We ran DFT-r2SCAN on CoNi2Cd3 in P4/mmm, no. 123 and found that its density is 9.770 g/cm³, its mean distance to the nearest neighbour is 2.662 Å, its lattice constant a is 3.099 Å, its lattice constant c is 9.090 Å and its mean distance from the Cd site to its first shell of neighbours is 2.747 Å.
When RbSiH2 in C2, no. 5 is calculated with DFT-PBEsol, the bulk modulus is 10 GPa.
We ran r2SCAN+D3(BJ)-ATM on zinc metasilicate in R3c, no. 161 and found that its static dielectric constant is 24.8.
We ran MS2 on Ga2AlN3 in I-4m2, no. 119 (-2.25% (110) biaxial strain) and found that its theoretical band gap is 2.47 eV. Experiment gives Ga2AlN3 (alloy, P63mc) a band gap of 4.09 eV (film, photoluminescence peak).
When SrTa2SO5 in Cm, no. 8 is calculated with DFT-PBEsol, the bulk modulus is 82 GPa.
When CdYAsSe in R3m is calculated with PET-OMat-S (machine-learned potential), the elastic constant C44 is 5.21 GPa, the Poisson's ratio (Hill average) is 0.418, the longitudinal speed of sound in a polycrystal is 3.337 km/s, the transverse speed of sound in a polycrystal is 1.252 km/s and the elastic Debye temperature is 132.8 K.
When ordered Mg0.6Zn0.4O in C2/m, no. 12 (-1.5% (010) biaxial strain) is calculated with DFT-HSE06, the theoretical band gap is 4.64 eV.
We ran DFT-PBEsol on FeMn4 in I4/m, no. 87 (at a pressure of 8 GPa) and found that its lattice constant a is 5.478 Å, its lattice constant c is 3.397 Å, its density is 8.977 g/cm³, its mean distance to the nearest neighbour is 2.402 Å, its shortest distance from Mn to its first shell of neighbours is 2.395 Å and its longest distance from Mn to its first shell of neighbours is 2.473 Å.
We ran SevenNet-0 (machine-learned potential) on Pt6Zn2N in P4/mmm (remark: doubtful: it relaxed to a cell whose proportions differ from the given one's by over 8%) and found that its bulk modulus is 280 GPa.
We ran B3LYP on LiVI3 in P63/mmc, no. 194 (remark: not the ground state; without LO-TO splitting) and found that its highest zone-center phonon frequency is 218 cm⁻¹.
We ran HSE12 on In4Al3N6As in R3m, no. 160 and found that its density of states within about 0.4 eV of the Fermi level is 0.034 states/eV per atom.
We ran EAM (force field) on WMo2 in P-1, no. 2 (-3% (010) biaxial strain) and found that its energy relative to the unstrained cell is 45.98 meV/atom and its mean in-plane stress, positive in tension is -16.04 GPa.